YZr2Te3 (space group No. 44)
functional: r2SCAN+rVV10
volume per atom: 26 Å³/atom

ZnGa2SiS6 (space group Fdd2)
functional: r2SCAN+rVV10
volume per atom: 21 Å³/atom

SnIrO4 (space group No. 10)
functional: r2SCAN+rVV10
volume per atom: 11 Å³/atom

TiNb3VTe2Se6 (space group No. 194)
functional: DFT (PBEsol)
volume per atom: 20 Å³/atom

Zn3Fe2Al4Te12 (space group No. 121)
functional: r2SCAN+rVV10
volume per atom: 30 Å³/atom

Y4O5 (space group No. 164)
functional: r2SCAN meta-GGA
volume per atom: 15 Å³/atom

AgNbS2 (space group No. 186)
functional: r2SCAN+rVV10
volume per atom: 18 Å³/atom

Ca2ScSbO6 (space group P21/c)
functional: r2SCAN meta-GGA
volume per atom: 12 Å³/atom

Ge2Si (space group Imma)
functional: r2SCAN meta-GGA
volume per atom: 22 Å³/atom

CF4 (space group No. 15)
functional: r2SCAN+rVV10
volume per atom: 12 Å³/atom
measured: volume 13.32 Å³/atom (diffraction)

Na2FeO3 (space group No. 9)
functional: r2SCAN+U
volume per atom: 12 Å³/atom

Ti3CuC2 (space group No. 194)
functional: r2SCAN meta-GGA
volume per atom: 12 Å³/atom

Mn3P (space group No. 139)
functional: r2SCAN meta-GGA
volume per atom: 12 Å³/atom
measured: Mn3P (I-4): volume 12.13 Å³/atom (diffraction)

NdTb2O5 (space group No. 166)
functional: r2SCAN meta-GGA
volume per atom: 14 Å³/atom

orthorhombic LaTiO3
functional: r2SCAN+U
volume per atom: 13 Å³/atom
measured: volume 12.52 Å³/atom (diffraction)

B4CF8 (space group No. 82)
functional: rev-vdW-DF2
volume per atom: 14 Å³/atom

OsSb2O7 (space group Cc)
functional: r2SCAN+rVV10
volume per atom: 12 Å³/atom

Sc4B3Bi (space group No. 8)
functional: r2SCAN meta-GGA
volume per atom: 17 Å³/atom

TiWO5 (space group Cc)
functional: r2SCAN+rVV10
volume per atom: 11 Å³/atom

MnCoB (space group No. 51)
functional: r2SCAN meta-GGA
volume per atom: 9 Å³/atom

CaBiO(PO4) (space group P21/c)
functional: r2SCAN+rVV10
volume per atom: 15 Å³/atom

HfZrSnO6 (space group No. 102)
functional: r2SCAN+rVV10
volume per atom: 12 Å³/atom

NbO(SeO3)F (space group No. 1)
functional: r2SCAN+rVV10
volume per atom: 14 Å³/atom

La2VTe5 (space group No. 2)
functional: r2SCAN+rVV10
volume per atom: 30 Å³/atom